DFT results

LaRu₂P₂ (I4/mmm); PBE; unit-cell parameter a 4.045 Å; lattice parameter c 10.87 Å; vs lab value: a = 4.025, c = 10.662 Å (ThCr2Si2-type tetragonal, powder X-ray diffraction)
ordered Sn₀.₂₅Ge₀.₃₇₅Si₀.₃₇₅ (P1), Al_Si defect (site 4 of 6), substitution level 1/12; PBEsol; unit-cell parameter a 4.100 Å; lattice constant b 7.126 Å; lattice parameter c 13.62 Å; avg. dopant–NN distance (4 neighbors) 2.490 Å; atomic volume change ΔΩ/Ω_0 0.506 %